Calculations on Ca2BeN2 (C2/m) with HSE yield a theoretical least direct gap of 2.27 eV.

With r²SCAN, we obtain for rhombohedral ZnGaPS (R3m) a theoretical least direct gap of 2.08 eV.

Calculations on hexagonal ordered Ba1.5Sr1.5AsN (P6_3/mmc) with HSE yield a theoretical least direct gap of 1.48 eV.

As measured, La2ZnTiO6 (P21/c) has a band gap of 3.9 eV (powder, diffuse reflectance). Calculations on double perovskite La2ZnTiO6 with HSE yield a theoretical least direct gap of 4.69 eV.